{"formula": "rhombohedral GdOF", "xc": "DFT-PBE", "formation energy per atom [eV atom⁻¹]": -3.79, "expt.": "formation enthalpy = -1201 kJ/mol (powder, 298 K, oxide melt drop solution calorimetry)"}
{"formula": "orthorhombic YbLu2O4", "sg": "Cmcm, No. 63", "xc": "DFT-r2SCAN", "formation energy per atom [eV atom⁻¹]": -3.61}
{"formula": "tetragonal Rb2RaSiS4", "sg": "I-42m, No. 121", "xc": "r2SCAN+rVV10", "formation energy per atom [eV atom⁻¹]": -1.50}
{"formula": "LiTlCoS2", "sg": "Cccm", "xc": "DFT-r2SCAN", "formation energy per atom [eV atom⁻¹]": -0.76}